In the lab, unstrained Sn3SSe5 (alloy, P-3m1) shows an optical gap of 1.41 eV (300 K, piezoreflectance). HSE06+D3(BJ) gives Sn$_3$SSe$_5$ [R3] ([1$\bar{1}$00], [11$\bar{2}$0] shear strain component = +1.2%) a calculated min. direct gap of 1.571 eV.

In experiments on CdP2 (P43212), the band gap is 2.02 eV (single crystal, 293 K). optB86b-vdW predicts that CdP2 [Pna21] has a calculated min. direct gap of 1.687 eV.

HSE gives Cs$_3$H$_2$F [Immm] (+1.5% isotropic strain within the (001) plane) a calculated min. direct gap of 3.800 eV.

HSE gives Zn$_3$Hg$_2$MgS$_6$ [P3m1] a calculated min. direct gap of 1.838 eV and a hole effective mass m$_h$* harmonically averaged over directions of 0.517 m₀.

When SiP (Cmc21) is measured, the band gap is 1.71 eV. mTASK predicts that SiP [R$\bar{3}$m] has a calculated min. direct gap of 3.041 eV.

HSE predicts that YNaAs$_2$O$_7$ [C2] has a calculated min. direct gap of 5.883 eV.

DSH gives SnSi$_4$O$_9$ [C2] a calculated min. direct gap of 5.827 eV.

HSE predicts that CaRb$_2$Cl$_2$Br$_2$ [I4/mmm] has a calculated min. direct gap of 5.691 eV.

Experiment gives unstrained GeO2 (rutile, P42/mnm) an optical gap of 5.35 eV (direct-allowed transition). GGA-PBEsol predicts that GeO$_2$ [Pna2$_1$] (-1% [100] uniaxial strain) has a calculated min. direct gap of 3.701 eV.

r²SCAN predicts that InCu$_2$LaO$_4$ [P$\bar{3}$m1] (-3% isotropic strain within the (0001) plane) has a calculated min. direct gap of 1.201 eV.

RS-DDH gives NaI$_2$ [C2/m] a calculated min. direct gap of 3.453 eV.

HSE gives W$_2$InScO$_8$ [P$\bar{3}$m1] a calculated min. direct gap of 4.859 eV.

HSE gives GaIn4As3P2 [R3m] a calculated min. direct gap of 0.530 eV and a hole effective mass m$_h$* harmonically averaged over directions of 0.112 m₀.

Experiment gives unstrained ZnSe (F-43m) a band gap of 2.58 eV (298 K, direct). TASK predicts that zinc-blende ZnSe [F-43m] (+3.38% shear strain between [110] and [001]) has a calculated min. direct gap of 2.759 eV.

r2SCAN50 predicts that CdMgTe$_2$ [I$\bar{4}$2d] has a calculated min. direct gap of 4.571 eV.

r²SCAN gives AuPbSnBr$_7$ [P1] a calculated min. direct gap of 1.283 eV.

HSE06+D3 gives PtS$_2$Cl$_2$ [C2/m] a calculated min. direct gap of 1.407 eV.

HSE06+D3(BJ) gives AlIn$_3$Te$_6$ [Cm] a calculated min. direct gap of 0.600 eV.

GGA-PBEsol gives rubidium potassium iridium fluoride (Rb2KIrF6) [Fm-3m] a calculated min. direct gap of 2.440 eV.

HSE predicts that HgCd$_4$SSe$_4$ [R3m] (-0.8% isotropic strain within the (0001) plane) has a calculated min. direct gap of 0.951 eV, a ΔE vs. the undeformed cell of 1.031 meV atom⁻¹ and a direction-averaged in-plane stress σ$_{ip}$ (positive for tension) of -0.731 GPa.

DD-r2SCANH gives SnGeSiO$_6$ [P312] (-3% isotropic strain within the (0001) plane) a calculated min. direct gap of 6.559 eV.

HSE predicts that Al$_2$Ga$_2$N$_3$As [Cmm2] has a calculated min. direct gap of 0.350 eV.

HSE gives Cd$_3$PCl$_3$ [Pm] a calculated min. direct gap of 2.049 eV, a hole effective mass m$_h$* harmonically averaged over directions of 0.400 m₀, a Hill shear modulus of 7.60 GPa, an isotropic Young's modulus in the Voigt–Reuss–Hill (VRH) scheme of 20.27 GPa, a Poisson's ratio from the Hill-averaged bulk and shear moduli of 0.333 and a longitudinal sound velocity v$_l$ (polycrystalline) of 2.918 km s⁻¹.

r²SCAN predicts that Sc$_4$GeO$_8$ [C2/m] (lattice fixed to that of Ga$_4$GeO$_8$) has a calculated min. direct gap of 4.340 eV.